Simulation summary

PtAu [P-6m2], (0001) in-plane biaxial strain of +0.75% by EAM (force field) (remark: without LO-TO splitting) => top optical phonon 140 cm⁻¹
Mg3P2 [P-3m1], (0001)-plane biaxial strain: +1%, cell clamped out of plane by GGA-PBEsol => mean distance to the nearest neighbour 2.599 Å, shortest distance from P to its first shell of neighbours 2.537 Å, longest distance from P to its first shell of neighbours 2.845 Å
ZrV4N5 [R-3m] by GFN1-xTB (tight binding) (remark: doubtful: it relaxed to a cell whose proportions differ from the given one's by over 8%) => volume 8.7 Å³ per atom
MgZnAl4O8 [F-43m], +3.6% biaxial strain in the (001) plane, other dimensions held by rigid-ion Morse (force field) => energy relative to the unstrained cell 32.05 meV/atom, mean in-plane stress, positive in tension 13.96 GPa
SiGe3O8 [Immm] by GLLB-SC => hole mass (harmonic mean over directions) 1.558 m_e
CdIn2S4 [Fmm2] by GGA-PBEsol => volume 24.8 Å³ per atom [measured: CdIn2S4 (Fd-3m): volume 22.48 Å³/atom (diffraction)]
NbMoRuCo [Pmmm], (001) in-plane biaxial strain of -2.4% by GGA-PBEsol => density of states within about 0.2 eV of the Fermi level 1.034 states/eV per atom, mean Fermi velocity 4.353 10⁵ m/s, mean in-plane stress, positive in tension -6.987 GPa
Ga3AlN4 [Amm2], +2% [010] uniaxial strain by GGA-PBEsol => lowest optical phonon at the zone centre (negative if imaginary) 135.0 cm⁻¹, mean electronic relative permittivity 5.586, long-wavelength refractive index (mean over directions) 2.363
GaY2BN4 [Pm] by r²SCAN => calculated band gap 2.15 eV
ScTaO4 [Cmc21] by r²SCAN => lattice constant a 3.732 Å, lattice constant b 15.66 Å, lattice constant c 5.220 Å, density 6.312 g/cm³, mean distance to the nearest neighbour 1.957 Å, shortest distance from Sc to its first shell of neighbours 2.076 Å
Ag2Ga2Se3Te [P3m1] by PBEsol+D3(BJ) (remark: doubtful: it includes the strain energy of another functional's geometry) => energy of formation 0.07 eV per atom
Ta2TiCN2 [Amm2] by GGA-PBE => volume 11.6 Å³ per atom